- HfSn4S10 (C2/m): PBE+D3(BJ) lattice constant a 22.17 Å, lattice constant b 3.649 Å, lattice constant c 8.655 Å, density 4.815 g/cm³, mean distance to the nearest neighbour 2.566 Å, β of the conventional cell 106.4 °
- HfZr3C4 (Pm-3m), point defect W_Hf, site fraction 1/4: DFT (PBEsol) lattice constant a 4.633 Å, mean distance from the doped site to its 6 nearest neighbours 2.247 Å, change in volume per atom -1.407 %
- CaMgZn4As4 (P2/m), point defect Na_Ca, site fraction 1/4: DFT (PBEsol) lattice constant a 6.830 Å, lattice constant b 4.072 Å, lattice constant c 7.013 Å, mean distance from the doped site to its 6 nearest neighbours 2.952 Å, change in volume per atom -0.266 %
- Cd2SSe (R-3m): DFT (PBE) lattice constant a 3.974 Å, lattice constant c 19.51 Å
- Mg2Mn2N (P4/mmm): DFT (PBE) (remark: not the ground state) lattice constant a 4.343 Å, lattice constant c 3.665 Å
- InB3P2Sb2 (R3m): DFT (PBE) lattice constant a 3.711 Å, lattice constant c 37.18 Å
- HfTiN2 (P4/mmm): DFT (r2SCAN) lattice constant a 3.112 Å, lattice constant c 4.393 Å
- aluminium niobate (AlNbO4) (Cmmm): DFT (LDA) lattice constant a 6.340 Å, lattice constant b 6.448 Å, lattice constant c 2.961 Å, density 5.045 g/cm³, mean distance to the nearest neighbour 1.924 Å, shortest distance between two atoms 1.916 Å
- VWCN (R3m), point defect O_N, with 14.3% oxygen: DFT (PBEsol) lattice constant a 3.011 Å, lattice constant c 14.75 Å, mean distance from the doped site to its 6 nearest neighbours 2.332 Å, change in volume per atom 0.244 %
- ScInO3 (R3c), point defect Sn_In, site fraction 1/8: DFT (PBEsol) lattice constant a 5.425 Å, lattice constant c 14.44 Å, mean distance from the doped site to its 6 nearest neighbours 2.155 Å, change in volume per atom 0.578 %
- calcium pyroniobate (Ca2Nb2O7) (Fd-3m): DFT (PBEsol) lattice constant a 10.40 Å; vs lab value: a = 10.34 Å (diffraction)
- B2Al3P4As (R3m): DFT (r2SCAN) lattice constant a 3.637 Å, lattice constant c 45.66 Å
- Al2AsSb (R3m), point defect Si_Sb, with 25% silicon: DFT (PBEsol) lattice constant a 4.103 Å, lattice constant c 20.68 Å, mean distance from the doped site to its 4 nearest neighbours 2.446 Å, change in volume per atom -3.537 %
- LaPt2GeSi (P4/nmm), point defect Ir_Pt (4-fold site), with 12.5% iridium: DFT (PBE) lattice constant a 4.312 Å, lattice constant c 10.21 Å, mean distance from the doped site to its 4 nearest neighbours 2.544 Å, change in volume per atom -0.778 %
- BiSbSe3, point defect Zn_Bi in a sheet, site fraction 1/7: DFT (PBEsol) lattice constant a 4.023 Å, height between the outermost atoms 7.022 Å, mean distance from the doped site to its 6 nearest neighbours 3.157 Å, change in area per atom -1.607 %
- In4AlP3Sb2 (Cm): DFT (PBEsol) lattice constant a 7.418 Å, lattice constant b 4.284 Å, lattice constant c 17.69 Å
- Ga3Al2Sb5 (Cm), point defect Zn_Al (site 2 of 2), site fraction 1/6: DFT (PBE) lattice constant a 7.620 Å, lattice constant b 4.404 Å, lattice constant c 18.02 Å, mean distance from the doped site to its 4 nearest neighbours 2.648 Å, change in volume per atom -0.547 %
- FeAl2F9 (P-3m1): DFT (PBE) lattice constant a 5.289 Å, lattice constant c 6.507 Å
- KNaInAl (I-4m2): DFT (PBEsol) lattice constant a 5.245 Å, lattice constant c 7.405 Å, density 3.324 g/cm³, mean distance to the nearest neighbour 3.210 Å, mean distance from Na to its 8 nearest neighbours 3.210 Å, mean distance from K to its 8 nearest neighbours 3.210 Å
- Al2AsP (P-4m2): DFT (LDA) lattice constant a 3.915 Å, lattice constant c 5.532 Å
- Si6Ge5Sn (P3m1): DFT (PBEsol) lattice constant a 3.980 Å, lattice constant c 19.52 Å
- TiVCo2Si2 (P2_1/m): DFT (PBE) lattice constant a 6.033 Å, lattice constant b 3.647 Å, lattice constant c 6.865 Å, density 5.999 g/cm³, mean distance to the nearest neighbour 2.366 Å, β of the conventional cell 90.74 °
- Mg12Zn4Te15I (R3m): DFT (PBEsol) lattice constant a 17.97 Å, lattice constant c 11.08 Å
- beta-Sn-type indium(III) antimonide: DFT (PBEsol) lattice constant a 5.816 Å, lattice constant c 3.166 Å, density 7.338 g/cm³, mean distance to the nearest neighbour 3.014 Å, shortest distance between two atoms 3.014 Å; vs lab value: InSb (zincblende, F-43m): density 5774 kg/m³, or 5.774 g/cm³ (300 K)